{"formula": "SeS", "sg": "P1", "xc": "r2SCAN+rVV10", "rms displacement of Se along the a axis at 298 K [Å]": 0.145, "Se rms displacement from equilibrium along b, ⟨u_b²⟩^(1/2), at 298 K [Å]": 0.156, "rms thermal displacement of Se atoms parallel to c at 298 K [Å]": 0.109, "rms displacement of S along the a axis at 298 K [Å]": 0.162, "S rms displacement from equilibrium along b, ⟨u_b²⟩^(1/2), at 298 K [Å]": 0.159, "rms thermal displacement of S atoms parallel to c at 298 K [Å]": 0.111}
{"formula": "Y5Fe2Au", "sg": "I4/mcm", "xc": "DFT-r2SCAN", "main component V_zz of the EFG tensor at Au [×10²¹ V/m²]": -0.11, "η of the EFG at Au": 0.00, "magnitude of the Au quadrupole coupling constant [MHz]": 1.45, "highest zero-field quadrupole resonance frequency of the Au nuclei [MHz]": 0.727}
{"formula": "C14H11LiO4", "sg": "P-1", "case": "Cl substitutional on O, 2i, frac. coords. 0.34 0.28 0.1, atomic μ fixed by the host's decomposition phases", "xc": "r2SCAN+rVV10 with HSE06 band edges", "charge-state +1 formation energy (E_F at the VB maximum) [eV]": -0.04}
{"formula": "CdSb", "sg": "Pbca", "lab value": "formation enthalpy = -15.1 kJ/mol (298 K)", "xc": "rev-vdW-DF2", "formation energy [eV/atom]": -0.02}
{"formula": "NiIr2Pd", "sg": "R-3m", "xc": "r2SCAN+SOC", "m_L(Ni) with spins along the c direction [μ_B]": 0.037, "m_L(Ni) with spins along the a direction [μ_B]": 0.012, "m_L(Ir) with spins along the a direction [μ_B]": -0.013}
{"formula": "Y5S4", "sg": "R-3m", "xc": "DFT-r2SCAN", "B/G ratio": 2.38, "longitudinal sound velocity [km/s]": 5.32, "transverse speed of sound [km/s]": 2.76, "average speed of sound [km/s]": 3.09}
{"formula": "C22H30N4O6", "sg": "P-1", "xc": "r2SCAN+rVV10 shifted to the HSE06 gap", "reciprocal dispersive power": 3.5}
{"formula": "tetragonal BiOCl", "case": "Pb substitutional on Bi, at the defect's most favorable μ limit", "xc": "r2SCAN+rVV10 with HSE06 band edges", "midgap formation energy [eV]": 0.20}
{"formula": "AgBiP2Se6", "sg": "R-3", "case": "O substitutional on Se, 18f (0.0, 0.37, 0.63)", "xc": "DD-RSH-CAM", "ε(0/2-) − E_v [eV]": 2.06, "E_c − ε(0/2-) [eV]": 0.12}
{"formula": "Y2Ir2Al", "sg": "C2/c", "xc": "DFT-r2SCAN", "main component V_zz of the EFG tensor at Ir [×10²¹ V/m²]": -36.6, "η of the EFG at Ir": 0.73, "magnitude of the Ir quadrupole coupling constant [MHz]": 721, "highest zero-field quadrupole resonance frequency of the Ir nuclei [MHz]": 391}
{"formula": "amorphous SiO2/largely crystalline HfO2 with an oxide layer of 75% P and 25% Nb", "xc": "DFT-r2SCAN", "remark": "a learned potential made the glass", "V_th shift [V]": -0.595}
{"formula": "La3BCCl3", "sg": "P-1", "xc": "DFT-r2SCAN", "B–C nearest-neighbor distance [Å]": 1.55, "La–C nearest-neighbor distance [Å]": 2.45, "La–Cl nearest-neighbor distance [Å]": 2.93}
{"formula": "teepleite (Na2[B(OH)4]Cl)", "case": "300 K", "xc": "DFT-r2SCAN", "frequency at which the normalised accumulated lattice thermal conductivity reaches 90% [cm-1]": 207}
{"formula": "YbAu", "sg": "Pnma", "xc": "DFT-r2SCAN", "main component V_zz of the EFG tensor at Au [×10²¹ V/m²]": 13.8, "η of the EFG at Au": 0.41, "magnitude of the Au quadrupole coupling constant [MHz]": 183, "highest zero-field quadrupole resonance frequency of the Au nuclei [MHz]": 93.8}
{"formula": "LaVO4", "sg": "P21/c", "case": "on the r2SCAN structure", "lab value": "optical gap = 3.4 eV (roughly, from a Tauc plot that assumes an indirect gap, at room temperature, by diffuse reflectance, on a polycrystal)", "xc": "G0W0 and the Bethe-Salpeter equation, for the lowest exciton, which may be dark or indirect", "remark": "estimated for the indirect exciton, with the direct one at 4.00 eV", "theoretical optical (excitonic) gap [eV]": 3.90}
{"formula": "Pt(111) on SiO2(111) (α-cristobalite structure)", "lab value": "Pt on SiO2 (amorphous): Schottky barrier for electrons = 4.3 eV (film, internal photoemission)", "xc": "r2SCAN+rVV10 with HSE06 band edges", "n-type Schottky barrier [eV]": 3.73}
{"formula": "Sr2PdAuAl4", "sg": "Amm2", "case": "197Au Mössbauer spectrum", "xc": "DFT-r2SCAN", "Au quadrupole splitting [mm/s]": 1.91, "main component V_zz of the EFG tensor at Au [×10²¹ V/m²]": 16.4, "η of the EFG at Au": 0.78}
{"formula": "La2IrPd", "sg": "Amm2", "case": "193Ir Mössbauer spectroscopy", "xc": "DFT-r2SCAN", "Ir quadrupole splitting [mm/s]": 1.44, "main component V_zz of the EFG tensor at Ir [×10²¹ V/m²]": 8.95, "η of the EFG at Ir": 0.53}
{"formula": "ZnPt2AuO6", "sg": "Cmmm", "xc": "DFT-r2SCAN", "main component V_zz of the EFG tensor at Au [×10²¹ V/m²]": 33.4, "η of the EFG at Au": 0.19}
{"formula": "KLaGeSe4", "sg": "P21", "xc": "r2SCAN+rVV10 and r2SCAN", "polaron-renormalised hole mass [m0]": 1.3}
{"formula": "CoRhGa2", "sg": "P4/mmm", "xc": "r2SCAN+SOC", "orbital magnetic moment of cobalt with spins along the b axis [μ_B]": 0.037}
{"formula": "K3Ce2HgS6", "sg": "C2/m", "xc": "r2SCAN+rVV10", "main component V_zz of the EFG tensor at Hg [×10²¹ V/m²]": -32.0, "η of the EFG at Hg": 0.22, "magnitude of the Hg quadrupole coupling constant [MHz]": 300, "highest zero-field quadrupole resonance frequency of the Hg nuclei [MHz]": 151}
{"formula": "Ag4CdGe2S7", "sg": "Cc", "xc": "r2SCAN+SOC", "remark": "The undoped crystal's own electrons and holes change the coefficient by 10 μV/K or more up to 10¹⁸ per cm³ at 900 K, and the second set's often at heavier doping and lower temperature too. Those values hang on the gap, and on giving electrons and holes the same relaxation time. r2SCAN usually makes a gap too narrow. HSE06 gives these bands a gap of 1.85 eV", "intrinsic Seebeck coefficient at 600 K with DOS scattering [uV/K]": -917}
{"formula": "LiAuIn2Te4", "sg": "I-42m", "xc": "r2SCAN+rVV10", "main component V_zz of the EFG tensor at Au [×10²¹ V/m²]": -2.51, "η of the EFG at Au": 0.00}